Simulation summary

With LDA, we obtain for SiGe (Ama2) (-1.6% uniaxial strain along [100]) an E$_{strained}$ − E$_{unstrained}$ of 2.662 meV/atom and a uniaxial stress σ (positive in tension) of -2.609 GPa.

Calculations on ordered Ti$_{0.5}$Zr$_{0.5}$N (P$\bar{6}$m2) with PBE yield an average DOS within approximately ±0.2 eV of the Fermi level of 0.289 states/eV per atom and an avg. Fermi velocity v$_F$ of 4.084 10⁵ m/s.

With MACE-MPA-0 (machine-learned potential), we obtain for CoTe (P6$_3$/mmc) ((0001) biaxial strain, ε = -1.5%) a cell volume per atom of 17 Å³ per atom.

With LDA, we obtain for Sc$_2$O$_2$Se (I4/mmm) a frequency of the lowest Γ-point optical mode (negative values denote imaginary frequencies) of 48.65 cm-1.

With LAK, we obtain for GeSi$_8$C (Imm2) a calculated minimum direct band gap of 0.194 eV.

With r2SCAN+rVV10, we obtain for ReW$_3$Se$_4$Te$_4$ (P3m1) (remark: doubtful: the result may have an error that comes from the set-up or the analysis) a highest spin magnetic moment among all atomic sites of 0.755 μ_B.

Calculations on K$_2$SeBr$_6$ (Fm$\bar{3}$m) (+2% uniaxial strain parallel to [110]) with MACE-MPA-0+D3(BJ) (machine-learned potential) yield a cell volume per atom of 32 Å³ per atom. As measured, unstrained K2SeBr6 (Fm-3m) has a volume of 30.91 Å³/atom (diffraction).

With r2SCAN+rVV10, we obtain for ScTaCl$_8$ (P2) ((001) biaxial strain, ε$_∥$ = +2%, ε$_⊥$ = 0) (remark: doubtful: it includes the strain energy of another functional's geometry) an E$_{strained}$ − E$_{unstrained}$ of 4.200 meV/atom.

Calculations on elpasolite Cs$_2$LiYCl$_6$ (-1% uniaxial strain parallel to [110]) with PBEsol yield a cell volume per atom of 28 Å³ per atom. When unstrained Cs2LiYCl6 (Fm-3m) is measured, the volume is 28.82 Å³/atom (diffraction).

With optB88-vdW, we obtain for InGaTe2 (P-6m2) a heat of formation of -0.3 eV per atom.

With SCAN, we obtain for zinc-blende GaSb (F$\bar{4}$3m) ((001) biaxial strain, ε = +3%) an E$_{strained}$ − E$_{unstrained}$ of 13.49 meV/atom and an average in-plane normal stress (+ tensile, − compressive) of 2.542 GPa.

With PBE, we obtain for Ca$_2$FeVO$_6$ (P4/mmm) a net spin moment of 0.2 μB/atom.

Calculations on Ti$_2$N$_2$O (Cmc2$_1$) (with the lattice vectors of Ge$_2$N$_2$O) with PBEsol yield a calculated minimum direct band gap of 2.025 eV.

Calculations on AlRu (R$\bar{3}$m) with r²SCAN yield an average DOS within approximately ±0.2 eV of the Fermi level of 0.647 states/eV per atom and an avg. Fermi velocity v$_F$ of 4.759 10⁵ m/s.

With PBEsol, we obtain for K2TaVO6 (P4/mmm) a cell volume per atom of 12 Å³ per atom.

Calculations on Ru6GeSi (P4/mmm) with LDA yield a net spin moment of 0.0 μB/atom.

Calculations on LiCoSbO$_4$ (Imma) with r²SCAN yield a highest spin magnetic moment among all atomic sites of 2.670 μ_B.

Calculations on SrPbRu$_2$O$_6$ (I$\bar{4}$2m) with RPBE yield an average DOS within approximately ±0.2 eV of the Fermi level of 0.476 states/eV per atom, a degree of spin polarisation around E$_F$ of -35.22 % and a highest spin magnetic moment among all atomic sites of 1.261 μ_B.

Calculations on cubic perovskite SrTiO$_3$ with PET-MAD-S 1.6 (machine-learned potential) yield a frequency of the lowest Γ-point optical mode (negative values denote imaginary frequencies) of -67.67 cm-1.

With HSE06@PBE, we obtain for Ga$_5$AlP$_2$As$_4$ (R3) a calculated minimum direct band gap of 1.610 eV.

With PBE+U, we obtain for Mn$_2$BiGaO$_5$ (P6$_3$/mmc) a heat of formation of -1.9 eV per atom.

With PBEsol, we obtain for NbN (Fm-3m) a ρ of 8.464 g/cm^3, a mean nearest-neighbour (NN) spacing of 2.189 Å, a cell parameter a of 4.378 Å and an average distance from the Nb site to its 6 nearest neighbors of 2.189 Å. When NbN (Fm-3m) is measured, the density is 8.47 g/cm³ (δ, cubic, B1 (rock-salt), calculated from X-ray lattice constants) and a = 4.38 Å (B1 (rock-salt)).

With PW91, we obtain for cubic Laves phase ScAl$_2$ (remark: without LO-TO splitting) a top zone-centre optical mode of 468 cm-1.

With PBEsol, we obtain for BaSrFeBiO$_6$ (F$\bar{4}$3m) (-0.5% uniaxial strain parallel to [110]) (remark: not the ground state) a net spin moment of 0.3 μB/atom.